Computed values

Compound	Symmetry	System	Theory	Theoretical lowest direct bandgap [eV]	experiment
InBN2	R3, no. 146	at 10 gigapascals	r²SCAN+rVV10	0.449	-
Li4YSbO6	C2	-	GW (G0W0 from PBEsol)	5.931	-
ordered In0.5Ga0.5N	P-4m2, no. 115	-3% (001) biaxial strain	HSE06@PBE	1.197	In0.5Ga0.5N (alloy, wurtzite, P63mc): band gap 1.75 eV (film, 295 K, optical absorption)
SnGeO4	Cmmm	+4.5% uniaxial strain along [100]	GW (G0W0 from LDA)	2.490	-
Li2BiPO6	R3, no. 146	-	GGA-PBEsol	1.547	-
ordered W0.5Mo0.5Te2	Pmma, no. 51	+1% [001] uniaxial strain	r²SCAN	0.936	-
AgI-IV	-	+3% (001) biaxial strain	GW (G0W0 from PBE)	2.160	unstrained AgI (P63mc): band gap 2.8 eV
Cd2ZnS3	C2, no. 5	-1% (001) biaxial strain	HSE06@PBE	2.369	-
In3Al2P5	R3m	-	HSE03	1.822	In3Al2P5 (alloy, P63mc): band gap 2.23 eV (nanostructure, 300 K, photoluminescence)
ordered W0.5Mo0.5Se2	-	two-dimensional crystal, +1% in-plane biaxial strain	PBE0@PBE	2.535	-
NaNO2	Imm2, no. 44	-	r²SCAN	2.999	optical gap 3.14 eV (single crystal, 298 K, approximate, optical absorption edge)
Si5P6O25	R-3	+2.4% biaxial strain in the (0001) plane	HSE06@PBE	7.382	-
ordered MoSe1.5Te0.5	P3m1, no. 156	+0.8% (0001) biaxial strain	PBEsol0	2.184	MoSe1.5Te0.5 (alloy, P63/mmc): optical gap 1.42 eV (1 layer, photoluminescence peak)
InGaP2	R3m	-1% biaxial strain in the (0001) plane	GGA-PBE	0.644	unstrained InGaP2 (alloy, F-43m): band gap 1.9 eV (295 K)
BAl3As4	P-4m2	-	HSE06@PBE	1.603	-
wurtzite AlAs	-	strained +1.5% in shear between [0001] and [11-20]	GGA-PBE	1.763	unstrained AlAs (zincblende, F-43m): smallest direct gap 3.14 eV (300 K, transmission)
Al2CS	P3m1, no. 156	-	PW91	2.348	-
bixbyite In2O3	Ia-3	-	HSE06@PBE	2.545	band gap 2.6 eV
Au2BiAsO8	C2	+1% uniaxial strain along [100]	HSE06@PBE	2.521	-
SnWO5	Pm	+1% biaxial strain in the (001) plane	GW (G0W0 from PBE)	2.124	-
luzonite-type In0.25Ga0.75As	-	in the unit cell of Al3InAs4	HSE	0.761	In0.25Ga0.75As (alloy, F-43m): band gap 1.18 eV (film, strained on GaAs, optical measurement)
LuGa2AlO6	R3, no. 146	-	HSE06@PBE	5.230	-
ZrOSe	P4/nmm, no. 129	-	HSEsol	1.194	-
Mg2Cd4ZnS7	R-3m, no. 166	+2% (0001) biaxial strain	r²SCAN	1.074	-
Hf2ZrGeO8	C2/m, no. 12	-	r²SCAN+rVV10	2.449	-
W2MoTe6	-	sheet	HSE06@PBE	1.655	-
rock-salt NaF	-	-	PBE0@PBE	8.945	band gap 11.5 eV (approximate value)
GaAl6P7	Cm	-3% biaxial strain in the (010) plane	r²SCAN	1.774	-
ordered KCl0.5Br0.5	P4/mmm, no. 123	-	WC	4.104	-
ordered Ba0.5Ca0.5TiO3	Amm2, no. 38	-	HSE	3.947	-
BiSb5Te9	-	sheet, +1% uniaxial strain in its plane, at right angles to a shortest lattice vector	revPBE	0.924	-
WSSe	Cm, no. 8	+3% [010] uniaxial strain	GLLB-SC	1.801	WSSe (alloy, P63/mmc): optical gap 1.77 eV (1 layer, micro-photoluminescence peak)